{"formula": "Mn₅Pd₆Zn", "sg": "Immm, no. 71", "xc": "DFT-r2SCAN", "maximum local spin magnetic moment μ_spin within a sphere [Bohr magnetons]": 4.13}
{"formula": "Nb6FeRu", "sg": "I4/mmm", "xc": "DFT-r2SCAN", "maximum local spin magnetic moment μ_spin within a sphere [Bohr magnetons]": 2.29}
{"formula": "CaLa2Ni2Pt7", "sg": "R-3m", "xc": "DFT-r2SCAN", "maximum local spin magnetic moment μ_spin within a sphere [Bohr magnetons]": 0.64}
{"formula": "inverse trirutile V₂WO₆", "xc": "r²SCAN+U", "maximum local spin magnetic moment μ_spin within a sphere [Bohr magnetons]": 1.51, "energy difference E_non-AM − EAM between the most stable non-altermagnetic and altermagnetic orders [meV per magnetic atom]": -52, "expt.": "ordered moment = 0.9 μB (for V, neutron powder diffraction)"}
{"formula": "Cs₃PaU₂Te₆", "sg": "C2/m, no. 12", "xc": "r²SCAN+rVV10", "maximum local spin magnetic moment μ_spin within a sphere [Bohr magnetons]": 2.78}
{"formula": "K₂UI₄Br₂", "sg": "C2/m, no. 12", "xc": "r²SCAN+U", "maximum local spin magnetic moment μ_spin within a sphere [Bohr magnetons]": 1.99}
{"formula": "iron orthotantalate", "sg": "Pnc2, no. 30", "xc": "r²SCAN+U", "maximum local spin magnetic moment μ_spin within a sphere [Bohr magnetons]": 4.00, "mean spin-splitting energy over the uppermost 1 eV of the occupied bands [eV]": 0.051, "mean spin-splitting energy over the first 1 eV of the unoccupied bands [eV]": 0.026, "energy difference E_non-AM − EAM between the most stable non-altermagnetic and altermagnetic orders [meV per magnetic atom]": 1.0, "expt.": "FeTaO4 (P42/mnm): ordered moment = 2.96 μB (for Fe, 77 K)"}
{"formula": "cobalt(II) antimonate", "sg": "P3̄1m, no. 162", "xc": "r²SCAN+U", "maximum local spin magnetic moment μ_spin within a sphere [Bohr magnetons]": 2.69, "expt.": "CoSb2O6 (P42/mnm): ordered moment = 3.3 μB (for Co, give or take 0.2, extrapolated to 0 K, by neutron diffraction)"}
{"formula": "FeRh2Ir", "sg": "Cmmm", "xc": "DFT-r2SCAN", "maximum local spin magnetic moment μ_spin within a sphere [Bohr magnetons]": 3.33}
{"formula": "CoRh₃Pt₂", "sg": "C2/m, no. 12", "xc": "DFT-r2SCAN", "maximum local spin magnetic moment μ_spin within a sphere [Bohr magnetons]": 2.30}
{"formula": "NpHf2Se6", "sg": "C2/m", "xc": "r²SCAN+rVV10", "maximum local spin magnetic moment μ_spin within a sphere [Bohr magnetons]": 3.04}
{"formula": "Mg₂CrPd₉", "sg": "P4/mmm, no. 123", "xc": "DFT-r2SCAN", "maximum local spin magnetic moment μ_spin within a sphere [Bohr magnetons]": 3.40}
{"formula": "NaMgNiAtO₆", "sg": "P312, no. 149", "xc": "r²SCAN+U", "maximum local spin magnetic moment μ_spin within a sphere [Bohr magnetons]": 1.70}
{"formula": "SrCr₂(SeO₃)₄", "sg": "P2/m, no. 10", "xc": "r²SCAN+U", "maximum local spin magnetic moment μ_spin within a sphere [Bohr magnetons]": 2.43}
{"formula": "Y₂Zr", "sg": "I4/mmm, no. 139", "xc": "DFT-r2SCAN", "maximum local spin magnetic moment μ_spin within a sphere [Bohr magnetons]": 0.67}
{"formula": "MnPd₃Al₂", "sg": "P4/mmm, no. 123", "xc": "DFT-r2SCAN", "maximum local spin magnetic moment μ_spin within a sphere [Bohr magnetons]": 4.23}
{"formula": "TlRu₂(P₂O₇)₂", "sg": "P1̄, no. 2", "xc": "DFT-r2SCAN", "maximum local spin magnetic moment μ_spin within a sphere [Bohr magnetons]": 1.03}
{"formula": "Ti₅CuZn₄", "sg": "Pmma, no. 51", "xc": "DFT-r2SCAN", "maximum local spin magnetic moment μ_spin within a sphere [Bohr magnetons]": 0.90}
{"formula": "NiPd₂Pt₇Sb₂", "sg": "Cmmm, no. 65", "xc": "DFT-r2SCAN", "maximum local spin magnetic moment μ_spin within a sphere [Bohr magnetons]": 1.17}
{"formula": "BiNiIn₂S₆", "sg": "P2₁/m, no. 11", "xc": "r²SCAN+rVV10", "maximum local spin magnetic moment μ_spin within a sphere [Bohr magnetons]": 0.55}
{"formula": "CaCuTeO₅", "sg": "C2/c, no. 15", "xc": "r²SCAN+U", "maximum local spin magnetic moment μ_spin within a sphere [Bohr magnetons]": 0.71}
{"formula": "Chevrel-phase PuMo6Se8", "sg": "R-3", "xc": "DFT-r2SCAN", "maximum local spin magnetic moment μ_spin within a sphere [Bohr magnetons]": 4.93}
{"formula": "NiPt₆Au", "sg": "P4/mmm, no. 123", "xc": "DFT-r2SCAN", "maximum local spin magnetic moment μ_spin within a sphere [Bohr magnetons]": 1.11}
{"formula": "CoTaWO6", "sg": "P42nm", "xc": "r²SCAN+U", "maximum local spin magnetic moment μ_spin within a sphere [Bohr magnetons]": 2.59, "energy difference E_non-AM − EAM between the most stable non-altermagnetic and altermagnetic orders [meV per magnetic atom]": -4.2}